Computed values

We ran hybrid DFT (HSE06) on rhombohedral Cs2Sc2SO3 (R-3m, #166) (at the lattice parameters of Cs2Al2SO3) and found that its calculated minimum vertical band gap is 5.179 eV.

When hexagonal HgMgSe2 (P63mc, #186) is calculated with r2SCAN+rVV10, the calculated minimum vertical band gap is 0.609 eV.

When rhombohedral GaAlO3 (R3c, #161) (under an applied pressure of 10 GPa) is calculated with DFT (PBEsol), the calculated minimum vertical band gap is 4.396 eV. Experiment gives GaAlO3 (alloy, R-3c) a band gap of 6.45 eV (film, XPS energy-loss onset).

We ran GW (G0W0@PBE) on rhombohedral MoAsF (R3m, #160) (uniaxial strain ∥ [1-100]: +2.25%) and found that its calculated minimum vertical band gap is 1.786 eV.

When Pt3PO4F3 (R3) is calculated with LAK, the calculated minimum vertical band gap is 1.178 eV.

We ran DFT (r2SCAN) on trigonal SrBiSbO6 (P312, #149) (under an applied pressure of 20 GPa) and found that its calculated minimum vertical band gap is 2.904 eV.

We ran PBE0 on CaPbTi2O6 (P4/mmm) (at 8 GPa) and found that its calculated minimum vertical band gap is 3.412 eV.

When half-Heusler TiCoSb (under an applied pressure of 6 GPa) is calculated with hybrid DFT (HSE06), the calculated minimum vertical band gap is 2.528 eV.

When rhombohedral AlB5N6 (R32, #155) (biaxially strained by -1% in the (0001) plane) is calculated with PBE+D3(BJ), the calculated minimum vertical band gap is 3.854 eV.

We ran PBEsol+U on monoclinic La3LuO6 (Pm, #6) and found that its calculated minimum vertical band gap is 3.919 eV.

When scheelite SrWO4 (I41/a, #88) (uniaxial strain ∥ [001]: +3.6%) is calculated with HSE06@PBE, the calculated minimum vertical band gap is 6.256 eV.

When trigonal InAlAs2 (P3m1, #156) is calculated with hybrid DFT (HSE06), the calculated minimum vertical band gap is 1.150 eV.

We ran DFT (PBEsol) on monoclinic Y2Sc3AlN6 (Cm, #8) and found that its calculated minimum vertical band gap is 0.635 eV.

When tetragonal BaFCl (P4/nmm, #129) (at the lattice parameters of PbFCl) is calculated with GLLB-SC, the calculated minimum vertical band gap is 8.720 eV.

When trigonal Mo4SSe7 (P3m1, #156) (+1% biaxial strain in (0001), no Poisson relaxation) is calculated with HSE06@PBE, the calculated minimum vertical band gap is 1.489 eV.

When orthorhombic MgGeSb2 (Pna21, #33) (biaxially strained by -1% in the (001) plane) is calculated with r2SCANh, the calculated minimum vertical band gap is 1.261 eV.

When a freestanding sheet of BaSb2Te4 (at the lattice parameters of PbSb2Te4) is calculated with DFT (r2SCAN), the calculated minimum vertical band gap is 1.418 eV.

When trigonal ScBN2 (P3m1, #156) (at the lattice parameters of AlBN2) is calculated with HSE03, the calculated minimum vertical band gap is 2.676 eV.

When tetragonal Mg2ZnO3 (I4/mmm, #139) (uniaxial strain ∥ [100]: -0.8%) is calculated with LDA (VWN), the calculated minimum vertical band gap is 3.338 eV.

When GaAs (uniaxial strain ∥ [111]: +2%) is calculated with GW (G0W0@PBE), the calculated minimum vertical band gap is 0.798 eV. As measured, unstrained GaAs (F-43m) has a band gap of 1.43 eV (bulk).

We ran PBE0@PBE on GeF2 (Pnma) (-1.5% biaxial strain in the (001) plane) and found that its calculated minimum vertical band gap is 6.330 eV.

We ran TPSS on wurtzite LiBr and found that its calculated minimum vertical band gap is 5.320 eV. In the lab, LiBr (Fm-3m) shows an optical gap of 7.2 eV (lowest absorption peak).

We ran PBE+D3(BJ) on orthorhombic W3MoS8 (Imm2, #44) (biaxially strained by -0.8% in the (010) plane) and found that its calculated minimum vertical band gap is 1.468 eV. Experiment gives Mo0.25W0.75S2 (alloy, P63/mmc) a band gap of 2.27 eV (1 layer, 300 K, scanning tunnelling spectroscopy).

We ran DFT (PBE) on MgO and found that its calculated minimum vertical band gap is 4.490 eV. In the lab, it shows a band gap of 7.8 eV (rock-salt, approximate).